Computed values

tetragonal Na3PS4 (P-421c); r²SCAN-L (remark: without LO-TO splitting); top optical phonon: 546 cm⁻¹ [measured: highest zone-centre phonon = 570 cm⁻¹ (powder, 100 K, Raman)]
beta-triniobium octabromide; r²SCAN+rVV10, harmonic (remark: without LO-TO splitting); top optical phonon: 308 cm⁻¹ [measured: highest zone-centre phonon = 310 cm⁻¹ (300 K, polarized Raman scattering)]
diamond cubic Si (Fd-3m); rVV10 (remark: without LO-TO splitting); top optical phonon: 498 cm⁻¹ [measured: highest zone-centre phonon = 520 cm⁻¹ (diamond cubic, single crystal, micro-Raman)]
cadmium silicon phosphide chalcopyrite; BLYP (remark: without LO-TO splitting); top optical phonon: 426 cm⁻¹
cubic barium zirconate; rev-vdW-DF2 (remark: without LO-TO splitting); top optical phonon: 500 cm⁻¹ [measured: highest zone-centre phonon = 520 cm⁻¹ (cubic perovskite, ceramic, IR spectroscopy)]
NaCl-type rubidium bromide; PBEsol (remark: without LO-TO splitting); top optical phonon: 85 cm⁻¹ [measured: RbBr (Fm-3m): highest zone-centre phonon = 88 cm⁻¹ (film, far-infrared transmission)]
zinc-blende InP (F-43m); vdW-DF3-opt2 (remark: without LO-TO splitting); top optical phonon: 291 cm⁻¹ [measured: highest zone-centre phonon = 308.2 cm⁻¹ (zincblende, 4.2 K, quoted from earlier work)]
spinel cobalt(II,III) oxide; PBE+U (remark: without LO-TO splitting); top optical phonon: 675 cm⁻¹ [measured: highest zone-centre phonon = 688 cm⁻¹ (cubic spinel, powder, Raman spectroscopy)]
B1 rubidium chloride; optB88-vdW (remark: without LO-TO splitting); top optical phonon: 126 cm⁻¹ [measured: RbCl (Fm-3m): highest zone-centre phonon = 118 cm⁻¹ (film, far-infrared transmission)]
germanium; r2SCAN (remark: without LO-TO splitting); top optical phonon: 297 cm⁻¹ [measured: highest zone-centre phonon = 300.7 cm⁻¹ (diamond, single crystal, 298 K, Raman scattering)]
beryllium (P63/mmc); MS2 (remark: without LO-TO splitting); top optical phonon: 690 cm⁻¹
rubidium iron molybdate (P-3m1); BEEF-vdW (remark: without LO-TO splitting); top optical phonon: 919 cm⁻¹
manganese tungstate (P2/c); HSE06 (remark: without LO-TO splitting); top optical phonon: 903 cm⁻¹ [measured: highest zone-centre phonon = 885 cm⁻¹ (wolframite, highest Raman-active mode (Ag); infrared modes not listed, Raman spectroscopy)]
xenotime terbium phosphate; PBE (remark: without LO-TO splitting); top optical phonon: 1008 cm⁻¹ [measured: highest zone-centre phonon = 1048 cm⁻¹ (295 K, micro-Raman)]
boron nitride (F-43m); revPBE (remark: without LO-TO splitting); top optical phonon: 1015 cm⁻¹ [measured: highest zone-centre phonon = 1054 cm⁻¹]
Ti4AlN3 (P63/mmc); vdW-DF-cx (remark: without LO-TO splitting); top optical phonon: 619 cm⁻¹ [measured: highest zone-centre phonon = 596 cm⁻¹ (highest Raman-active mode, E1g, Raman spectroscopy)]
chalcopyrite copper iron sulfide; revTPSS (remark: without LO-TO splitting); top optical phonon: 363 cm⁻¹
lithium metagermanate (Cmc21); r²SCAN, harmonic (remark: without LO-TO splitting); top optical phonon: 810 cm⁻¹
delafossite CuLaO2; r²SCAN, harmonic (remark: without LO-TO splitting); top optical phonon: 651 cm⁻¹ [measured: highest zone-centre phonon = 652 cm⁻¹ (3-layer polytype, powder, Raman)]
monoclinic GaTe (C2/m); optB88-vdW (remark: without LO-TO splitting); top optical phonon: 267 cm⁻¹ [measured: highest zone-centre phonon = 284 cm⁻¹ (Raman scattering)]
erbium phosphate (I41/amd); BEEF-vdW (remark: without LO-TO splitting); top optical phonon: 1014 cm⁻¹ [measured: highest zone-centre phonon = 1060 cm⁻¹ (single crystal, 295 K, polarised Raman scattering)]
CuCrO2 (R-3m); LDA (remark: without LO-TO splitting); top optical phonon: 732 cm⁻¹ [measured: highest zone-centre phonon = 703 cm⁻¹ (3-layer polytype, powder, Raman)]
scheelite-type calcium molybdate (I41/a); vdW-DF2 (remark: without LO-TO splitting); top optical phonon: 827 cm⁻¹ [measured: highest zone-centre phonon = 880 cm⁻¹ (scheelite, powder, Raman)]
chalcostibite copper antimony disulfide; optB86b-vdW (remark: without LO-TO splitting); top optical phonon: 332 cm⁻¹ [measured: CuSbS2 (orthorhombic chalcostibite, Pnma): highest zone-centre phonon = 332 cm⁻¹ (film, Raman spectroscopy)]
stibnite-type bismuth sulfide; rev-vdW-DF2 (remark: without LO-TO splitting); top optical phonon: 286 cm⁻¹
orthorhombic palladium diselenide (Pbca); r²SCAN0 (remark: without LO-TO splitting); top optical phonon: 293 cm⁻¹ [measured: highest zone-centre phonon = 271.5 cm⁻¹ (orthorhombic puckered pentagonal layered, 300 K, Raman)]
CaWO4 (I41/a); r²SCAN+rVV10 (remark: without LO-TO splitting); top optical phonon: 927 cm⁻¹ [measured: highest zone-centre phonon = 912 cm⁻¹ (scheelite, single crystal, Raman, Ag mode)]
Nb2CAs MAX phase (P63/mmc); vdW-DF2 (remark: without LO-TO splitting); top optical phonon: 534 cm⁻¹
tetragonal BiOBr (P4/nmm); PBE0 (remark: without LO-TO splitting); top optical phonon: 501 cm⁻¹
LiYF4 (I41/a); BLYP (remark: without LO-TO splitting); top optical phonon: 423 cm⁻¹ [measured: highest zone-centre phonon = 447 cm⁻¹ (Raman)]
bismuth manganite (C2/c); r²SCAN+U, harmonic (remark: without LO-TO splitting); top optical phonon: 588 cm⁻¹ [measured: highest zone-centre phonon = 637 cm⁻¹ (at 300 K, by Raman spectroscopy, on a single crystal)]
potassium lutetium tungstate (C2/c); PET-OMat, harmonic, on a structure that the potential relaxed and DFT didn't (remark: without LO-TO splitting); top optical phonon: 890 cm⁻¹